DFT results

formula  space group  system  method  result  experiment
orthorhombic BaGa<sub>2</sub>O<sub>4</sub> (barium gallium oxide)  Cccm  -  r2SCAN meta-GGA  density 5.04 g/cm³; energy above competing phases 131 meV/atom; cohesive energy 5.04 eV/atom  -
Ta2MoSe6  Cm  -  r2SCAN+rVV10  magnetic moment 0.00 μB per atom  -
tetragonal KLiS (potassium lithium sulfide)  P4/nmm  -  G₀W₀@r2SCAN  least direct gap by G0W0 from r2SCAN 5.20 eV; excess of the least direct gap over the band gap by G0W0 from r2SCAN 0.03 eV  -
Bi5Se2S3I5  Cm  -  r2SCAN+D4  density 6.29 g/cm³; energy above competing phases 27 meV/atom  -
TlNbS3  Cmc21  -  r2SCAN meta-GGA  formation energy -0.88 eV per atom  -
Na5NbO5  C2/c  -  r2SCAN meta-GGA  density 3.13 g/cm³; energy above competing phases -3 meV/atom; cohesive energy 4.51 eV/atom  -
TlSbSe2  P-1  -  r2SCAN+rVV10  density 6.92 g/cm³; energy above competing phases 13 meV/atom; cohesive energy 3.01 eV/atom  -
trigonal Br9 Sb3 Sc2 Te3  P31m  -  an optimally tuned hybrid (PBE-based, with a spin-orbit correction)  theoretical excess of the least direct gap over the band gap, by the optimally tuned hybrid 0.28 eV  -
Na2NiFeO4  P-1  -  r2SCANh  band gap by r2SCANh 1.58 eV; excess of the least direct gap over the band gap by r2SCANh 0.17 eV  -
Li2MnCl4  C2/m  -  r2SCAN meta-GGA  formation energy -1.85 eV per atom  -
hexagonal ScBeB (scandium beryllium boride)  P-62m  -  DFT (PBE)  formation energy -0.33 eV per atom  -
orthorhombic PrMoO<sub>3</sub> (praseodymium molybdenum oxide)  Pnma  transition: Néel  r2SCAN+U fit to orders  mean-field Néel temperature by the fit to orders 318 K; Curie-Weiss temperature by the fit to orders -332 K; magnon bandwidth by the fit to orders 55 meV; magnon speed by the fit to orders 21.0 km/s  -
Co2FeO4  Imma  -  r2SCAN meta-GGA  density 5.76 g/cm³; energy above competing phases 46 meV/atom; cohesive energy 5.05 eV/atom  -
orthorhombic SrAg intermetallic  Pnma  -  r2SCAN meta-GGA  volume 31.6 Å³ per atom  volume = 31.64 Å³/atom (diffraction)
rhombohedral AgCo<sub>3</sub>CrSe<sub>5</sub> (silver cobalt chromium selenide)  R3m  -  r2SCAN meta-GGA  theoretical least direct gap 0.33 eV  -
BaThO3  Cmcm  -  r2SCAN meta-GGA  magnetic moment 0.00 μB per atom  -